| Compound | Symmetry | System | Functional | Volume [Å³/atom] | lab value |
|---|---|---|---|---|---|
| Nb1 S4 W1 | P-6m2, hexagonal | - | GFN1-xTB (tight binding) | 16.8 | - |
| hexagonal gadolinium oxide | P-3m1, trigonal | +0.8% uniaxial strain along [0001] | SevenNet-0+D3(BJ) (machine-learned potential) | 14.2 | unstrained Gd2O3 (Ia-3): volume 15.70 Å³/atom (diffraction) |